Mg2Zn3SSe4 (R3m) by MACE-MPA-0 (machine-learned potential) (remark: without LO-TO splitting) -> highest zone-center phonon 332 cm⁻¹
o-MAX TiMo$_2$AlC$_2$ by MACE-MPA-0 (machine-learned potential) (remark: without LO-TO splitting) -> highest zone-center phonon 604 cm⁻¹; vs observed: highest zone-centre phonon 704.2 cm⁻¹ (powder, Raman)